At the G0W0 with spin-orbit coupling level, Sn7GeO16 (space group Immm) shows a calculated band gap of 3.33 eV.
At the evGW0 level, Ag2SiS3 (space group P2_1/c) shows a calculated band gap of 2.87 eV.
At the DD-r²SCANH with spin-orbit coupling level, CdZn3Se4 (space group P-43m) shows a calculated band gap of 2.40 eV. As measured, CdZn3Se4 (alloy, F-43m) has a band gap of 2.46 eV (film, 15 K, photoluminescence).
According to HSE06, Sr3Al2O6 (space group R-3m) has a calculated band gap of 4.92 eV. Experimentally, Sr3Al2O6 (Pa-3) has a band gap of 6.3 eV.
According to PBE0, CaLaAgF6 (space group P3) has a calculated band gap of 6.12 eV.
According to r²SCAN, Fe9CoAl4 (space group R-3m) has a calculated band gap of 0.00 eV.
At the GW (G₀W₀@r²SCAN) level, Ba2Ti3Nb4O18 (space group P2_1/c) shows a calculated band gap of 4.57 eV.
At the G0W0 with spin-orbit coupling level, Cs3VSe4 (space group I-43m) shows a calculated band gap of 2.99 eV.
According to HSEsol, Cs2PdI6 (space group I4/mmm) has a calculated band gap of 1.37 eV.
At the HSE06 level, Li2BaSnTe4 (space group I-42m) shows a calculated band gap of 1.22 eV.
At the DD-r²SCANH with spin-orbit coupling level, Y6UO12 (space group R-3) shows a calculated band gap of 4.50 eV.
According to r²SCAN+rVV10, monazite-type bismuth orthophosphate (space group P2_1/c) has a calculated band gap of 4.41 eV. When it is measured, the band gap is 4.49 eV (powder, diffuse reflectance).